First-principles data

Ruddlesden–Popper Sr₂FeO₃F, -0.5% biaxial strain in the (001) plane by r2SCAN => largest single-site spin moment (m_max) 3.945 Bohr magnetons
hexagonal MnNBr in P6̄m2, at 1 GPa by rVV10 (remark: not the ground state) => largest single-site spin moment (m_max) 4.301 Bohr magnetons
rhombohedral LaBi₂FeO₆ in R3 by SCAN => largest single-site spin moment (m_max) 4.086 Bohr magnetons
Li3Mn8O16 in P-4m2 by PBE+U => largest single-site spin moment (m_max) 3.730 Bohr magnetons
rhombohedral BaNi₂P₂O₈ in R3̄ by r2SCAN => largest single-site spin moment (m_max) 1.710 Bohr magnetons; vs measured: ordered moment 2 μB (for Ni, 4.2 K, neutron diffraction)
RbMnVF6 in Imma by PBE+U => largest single-site spin moment (m_max) 4.670 Bohr magnetons
trigonal Cd₃MnAs₂I₂ in P3m1 by PBEsol => largest single-site spin moment (m_max) 4.204 Bohr magnetons
orthorhombic VNbO₄ in Pmma, spins ferromagnetic by r2SCAN+rVV10 => largest single-site spin moment (m_max) 1.617 Bohr magnetons
monoclinic PbFe₂O₄ in Cc, +2.25% shear strain between [010] and [001] by PBE => largest single-site spin moment (m_max) 3.527 Bohr magnetons, strain energy 0.376 meV atom⁻¹, τ 0.308 GPa
monoclinic LiCoF₄ in P2₁/c, -3% uniaxial strain along [100] by PBEsol+U (remark: not the ground state) => largest single-site spin moment (m_max) 3.302 Bohr magnetons; vs measured: unstrained LiCoF4 (P21/c): ordered moment 3.62 μB (for Co, 2 K, neutron powder diffraction)
vanadium(III) chloride, nanosheet by LDA+U (remark: not the ground state) => largest single-site spin moment (m_max) 1.913 Bohr magnetons
monoclinic Cu₂TlSe₂O₁₀ in C2/m by HSE06 => largest single-site spin moment (m_max) 0.413 Bohr magnetons